1. nickeline (NiAs) in P63/mmc, (11-20) surface, 7.3 Å film: DFT (PBEsol) surface energy per unit area 1.17 J/m2
2. ZrTiSe4 in P2/m, sheet, 2 layers: PBE+D3(BJ) cleavage energy E_cl 0.53 J/m2
3. VMoN2 in P-3m1, (10-10) surface, 7.2 Å film: PET-OMAD-S (machine-learned potential) surface energy per unit area 2.10 J/m2
4. ZnGeP2 in P-4m2: r²SCAN+D3(BJ) calculated largest spacing between adjacent energy levels near the Fermi level 0.452 eV, calculated HOMO-LUMO energy gap ΔE_HL 0.452 eV [experimental value: ZnGeP2 (I-42d): band gap = 2.05 eV (experimental pseudodirect gap quoted from Landolt-Börnstein)]
5. wurtzite CdTe in P63mc, (11-20) surface, 11.5 Å film: HSE06@PBE calculated E_g 2.21 eV [experimental value: CdTe (P63mc): band gap = 1.47 eV (film, UV-Vis absorption)]
6. InAlS3(11-20) in R3c, thickness t = 12.7 Å: PET-OMat-S (machine-learned potential) surface energy per unit area 0.35 J/m2
7. CsLaCdN2 in Cmc21: DFT (PBEsol) atomic volume 20.8 A^3/atom
8. Ge3Si in P3m1, C incorporated on the Si sublattice (C_{Si}) (site 1 of 2), substituted fraction x = 1/8: DFT (PBE) substitution energy E_sub 2.40 eV
9. Mn3ZnCo2Ga2N2 in Fmmm: DFT (PBE) (remark: doubtful) ΔE_f -0.10 eV/atom
10. BiSb5Se3Te6 in P1, Si incorporated on the Sb sublattice (Si_{Sb}) (site 5 of 5), substituted fraction x = 1/10: rVV10 substitution energy E_sub 1.02 eV
11. Mg2CdSnZn4O8 in P1: SevenNet-l3i5 (machine-learned potential) ΔE_f -1.58 eV/atom
12. Mn3AlC in Pm-3m, B incorporated on the C sublattice (B_{C}), B doping level: 12.5%: r2SCAN meta-GGA density of electronic states g(E) within roughly 0.4 eV on either side of the Fermi level 0.704 states/eV per atom, electron spin polarization in an energy window around E_F -35.39 %, total spin magnetic moment of the cell 51.77 Bohr magnetons, largest local magnetic moment (spin contribution) 2.377 Bohr magnetons
13. Ga2Al4P3Sb3 in Pm: PW91 hole effective mass (harmonic mean over directions) 0.200 m₀
14. Ti3NiSi4 in Pmc21, Ta incorporated on the Ti sublattice (Ta_{Ti}) (site 3 of 3), Ta doping level: 16.7%: DFT (PBEsol) density of electronic states g(E) within roughly 0.4 eV on either side of the Fermi level 0.548 states/eV per atom
15. Ti3HfCN3 in R3m: r2SCAN meta-GGA length of lattice vector a 3.074 angstrom, lattice constant c 29.98 angstrom
16. In3Al2P5 in Cm, Ge substituting for P (site 4 of 5), 1 in 15: DFT (PBE) substitution energy E_sub 1.68 eV
17. Sc2InGaO6 in R3, neutral Sc monovacancy (V_{Sc}) (site 1 of 2), supercell of 40 atoms: r2SCAN meta-GGA total spin magnetic moment of the cell 3 Bohr magnetons, largest local magnetic moment (spin contribution) 0.581 Bohr magnetons
18. tetragonal HfO2(1 0 0), thickness t = 5.4 Å: HSE06@PBE valence band maximum below the vacuum level 5.80 eV
19. β-tin Si: LAK density of electronic states g(E) within roughly 0.4 eV on either side of the Fermi level 0.350 states/eV per atom
20. GaAlNAs(11-20) in P3m1, thickness t = 5.3 Å: PET-OMat-S (machine-learned potential) surface energy per unit area 0.30 J/m2
21. Ti3NbCN3 in Cm: r2SCAN meta-GGA density of electronic states g(E) within roughly 0.2 eV on either side of the Fermi level 0.367 states/eV per atom
22. Li2CdSnGe2 in R3m, (11-20) surface, 4.5 Å film: DFT (PBE) valence band maximum below the vacuum level 3.68 eV
23. Al5GaSe3S3, 2D form: HSEsol calculated E_g 2.76 eV
24. rhombohedral Sb2Se3: optB88-vdW (remark: doubtful: it includes the strain energy of another functional's geometry) ΔE_f -0.26 eV/atom [experimental value: Sb2Se3 (Pnma): formation enthalpy = -128.7 kJ/mol, or -0.26678 eV/atom (298.15 K)]
25. WMoGe2Si2 in Amm2, Hf substituting for W, 25% Hf: RPBE density of electronic states g(E) within roughly 0.4 eV on either side of the Fermi level 0.243 states/eV per atom
26. RuCo in R-3m, (11-20) surface, 6.5 Å film: DFT (PBEsol) (remark: not the ground state) average nearest-neighbour interatomic distance 2.450 angstrom, vertical distance between the film's topmost and bottommost nuclei 4.981 angstrom, min. internuclear distance 2.398 angstrom
27. WPb2 in P6222: PET-MAD-S 1.6 (machine-learned potential) ΔE_f 1.10 eV/atom
28. InGaSb2(11-20) in P3m1, thickness t = 9.1 Å: DFT (PBEsol) (remark: doubtful: it includes the strain energy of another functional's geometry) surface energy per unit area 0.40 J/m2
29. Mo4S5Se3 in P3m1, neutral Se monovacancy (V_{Se}) (site 3 of 3), supercell of 36 atoms: PBE+D3(BJ) calculated HOMO-LUMO energy gap ΔE_HL 0.177 eV
30. InN in F-43m, (110) surface, 16.1 Å film: MACE-MPA-0 (machine-learned potential) surface energy per unit area 1.28 J/m2
31. beta-Sn(0 0 1), thickness t = 8.9 Å: DFT (PBE) surface energy per unit area 0.46 J/m2 [experimental value: Sn (I41/amd): mean surface energy = 0.685 J/m² (solid-vapour, at the melting point)]
32. HgZnSeTe(11-20) in P3m1, thickness t = 6.4 Å: DFT (PBEsol) calculated lowest direct bandgap 1.518 eV